Within DFT-HSE06, Sr₂Ca₂Be₃(SO₄)F₁₂ (space group P-4m2) is found to have a calculated least direct gap of 8.46 eV.
Within DFT-r2SCAN, the (110) surface of B20 cobalt monogermanide (space group P2₁3) is found to have a surface energy of 1.17 J/m².
Nb₃₁C₃₂ (space group Pm-3m) was studied in DFT-PBEsol, where its mean surface energy of the equilibrium shape equals 1.62 J/m², its flatness of the equilibrium shape equals 1, its elongation of the equilibrium shape equals 1 and its formation energy of a 5 nm particle equals -0.382 eV per atom.
As measured, BeCl2 (Ibam) has a density of 1.9 g/cm³ (orthorhombic, 298 K). Within HSE06+D3, SiS2-type beryllium chloride is found to have a calculated least direct gap of 8.11 eV, a density of 2.04 g/cm³ and an energy above competing phases of 13 meV/atom.
Within DFT-r2SCAN, the (110) surface of ScVRu₂ (space group P4/mmm) is found to have a surface energy of 2.26 J/m².
Nb8Sn3C6 (space group P-6m2) was studied in r2SCAN+rVV10, where its bulk modulus equals 192 GPa.
Within r2SCAN+rVV10, the (210) surface of Ba₂BiAlS₅ (space group Pnma) is found to have a surface energy of 0.49 J/m².
CsSiAsTe (space group P-43m) was studied in DFT-r2SCAN, where its magnetic moment equals 0.00 μB per atom.
Within r2SCAN+rVV10, K2Pt2In (space group C2/c) is found to have a bulk modulus of 47 GPa.
InAlF4 (space group Pnma) was studied in DD-r2SCANH with spin-orbit coupling, where its calculated band gap equals 4.05 eV.
Cs₂S₄O₁₃ (space group P-1) was studied in r2SCAN+rVV10, where its magnetic moment equals 0.00 μB per atom.
The (01-18) surface of CsSc₃S₄ (space group R-3m) was studied in r2SCAN+rVV10, where its surface energy equals 0.56 J/m².
Within DFT-r2SCAN, Hf6C2N5 (space group P-3m1) is found to have a density of 12.56 g/cm³, an energy above competing phases of 245 meV/atom, a cohesive energy of 7.43 eV/atom and a states at Fermi level of 0.24 per eV per atom.
N vacancy in InAlN2 (space group Pna21) was studied in a hydrogen-like model (on r2SCAN+rVV10's band mass) (remark: a hydrogen-like estimate), where its defect's donor level by DD-RSH-CAM, below the conduction-band bottom equals 0.03 eV.
rutile chromium dioxide (space group P4₂/mnm) (face: (0 0 1)) was studied in DFT-PBEsol (remark: with most of the surface rearranged), where its mean surface energy of the equilibrium shape equals 1.04 J/m², its share of the equilibrium shape on its main form of face equals 38 %, its flatness of the equilibrium shape equals 1, its elongation of the equilibrium shape equals 1.35, its sphericity of the equilibrium shape equals 0.92 and its formation energy of a 5 nm particle equals -1.892 eV per atom.
Cs2SrTaO4F (space group Cmcm) was studied in DFT-r2SCAN, where its energy above competing phases equals -15 meV/atom.
LiTa₃Si₆N₁₂ (space group P6₃/mcm) was studied in DFT-r2SCAN, where its density equals 6.23 g/cm³, its energy above competing phases equals 116 meV/atom, its cohesive energy equals 6.24 eV/atom and its states at Fermi level equals 0.17 per eV per atom.
The (20-23) surface of Ti3MoC4 (space group P63/mmc) was studied in DFT-r2SCAN (remark: perhaps lowered by a distortion), where its surface energy equals 2.98 J/m².
Within DFT-r2SCAN, Ru₃Al (space group P6₃/mmc) is found to have a calculated band gap of 0.00 eV.
Within DFT-r2SCAN, the (010) surface of Bi₂BeS₄ (space group P2₁/c) is found to have an ionization energy of 6.56 eV.
Measurements on HgTe (F-43m) find a volume of 34.01 Å³/atom (diffraction). HgTe (mercury telluride) (space group Pnnm) was studied in r2SCAN+rVV10, where its volume equals 33.1 Å³ per atom.
Within DFT-r2SCAN, Rb₁₂Sc₃In₁₁O₂₆ (space group R3) is found to have a magnetic moment of 0.00 μB per atom.
Within r2SCAN+rVV10, the (0001) surface of MoB6O12 (space group R-3) is found to have a semilocal ionisation energy of 8.14 eV and a semilocal electron affinity of 5.05 eV.
PrAlO3 (space group R-3c) was studied in DFT-r2SCAN (remark: 4f moments left out), where its magnetic moment equals 0.00 μB per atom.